Calculated properties

r²SCAN gives Cr2W3V (P4/mmm, tetragonal) a cell volume per atom of 13.9 Å³ per atom.
r²SCAN gives Y2Mg3UN6 (C2/m) a cell volume per atom of 12.8 Å³ per atom.
r2SCAN+rVV10 gives Au3BaAs3 (Pm-3n, cubic) a cell volume per atom of 25.4 Å³ per atom.
r²SCAN predicts that Zn3FeHf4 (P4/mmm, tetragonal) has a cell volume per atom of 17.2 Å³ per atom.
r²SCAN gives PaGdBa2O6 (Fm-3m, cubic) a cell volume per atom of 17.4 Å³ per atom.
r²SCAN predicts that Ag3Mg2Sc (P4/mmm, tetragonal) has a cell volume per atom of 18.7 Å³ per atom.
r2SCAN+rVV10 gives KHCl2 (I4/mcm, tetragonal) a cell volume per atom of 22.6 Å³ per atom.
r²SCAN gives VCo3Al2 (P4/mmm) a cell volume per atom of 11.7 Å³ per atom.
As measured, LaAl2Ge2 (P-3m1) has a volume of 22.43 Å³/atom (diffraction). r²SCAN gives LaAl2Ge2 (I4/mmm) a cell volume per atom of 20.6 Å³ per atom.
r²SCAN gives Sn3Ir2Sc3 (P-62m, hexagonal) a cell volume per atom of 19.8 Å³ per atom.
r2SCAN+rVV10 gives YSb4Te7 (P-3m1, trigonal) a cell volume per atom of 32.8 Å³ per atom.
r²SCAN gives SnAlMo3Nb3 (R3, rhombohedral) a cell volume per atom of 16.9 Å³ per atom.
r²SCAN gives PuCaCs2O6 (Fm-3m, cubic) a cell volume per atom of 17.2 Å³ per atom.
r²SCAN gives HgLu3N (Pm-3m, cubic) a cell volume per atom of 19.9 Å³ per atom.
r²SCAN gives ScMgSn4 (I4/mcm) a cell volume per atom of 25.2 Å³ per atom.
r2SCAN+rVV10 predicts that C28H36N2 (P-1, triclinic) has a cell volume per atom of 8.6 Å³ per atom.